Within diffusion Monte Carlo on cohesion (with LDA's fixed nodes), chalcopyrite MgSiAs₂ is found to have a DMC cohesive energy of 3.399 eV per atom.
Within HSE06 hybrid DFT, Cl3 Cs1 Mg1 [P6₃/mmc, No. 194] is found to have a theoretical min. direct gap of 6.80 eV. Measurements on it find a band gap of 8.5 eV.
Within r2SCAN meta-GGA, a (0 0 1)-oriented Li1 O2 Sc1 surface [I4₁/amd, No. 141] is found to have an ionization potential (IP) of 5.02 eV.
Within r2SCAN meta-GGA, Mo1 P4 [C2/c, No. 15] is found to have an enthalpy of formation of -0.39 eV per atom.
Ca5 P12 Rh19 [P-62m, No. 189] was studied in r2SCAN meta-GGA, where its enthalpy of formation equals -1.03 eV per atom.
C1 Ni1 Th2 [Cmcm, No. 63] was studied in derived from the RPA on the volume (on r²SCAN's orbitals), where its thorium mass per unit volume (RPA) equals 9.45 g cm⁻³.
Within r2SCAN meta-GGA, Hf3GaN [Pm-3m] is found to have a shear modulus G of 16.4 GPa and an E-modulus of 47.7 GPa.
Within HSE06 hybrid DFT, Ba1 F1 Se1 [Cmce, No. 64] is found to have a theoretical min. direct gap of 2.63 eV.
N6 Sc1 Zr5 [C2/m, No. 12] was studied in r2SCAN meta-GGA, where its shear modulus G equals 162 GPa and its E-modulus equals 402 GPa.
LiAg5Au4 [P-1] was studied in r2SCAN meta-GGA, where its compression modulus equals 109 GPa.
SiN2 [Pa-3] was studied in r²SCAN+rVV10, where its enthalpy of formation equals -0.73 eV per atom.
Within PBEsol+DMFT at 600 K with a fixed double counting, paramagnetic, MoSi2-type FeAl₂ [I4/mmm, No. 139] is found to have a DMFT-calculated electronic gap of the paramagnet of 0.0 eV, a max. local √⟨m_z²⟩ (DMFT) of 1.61 μB and a maximum single-axis long-lived local moment of the paramagnetic phase from DMFT of 0.11 μB.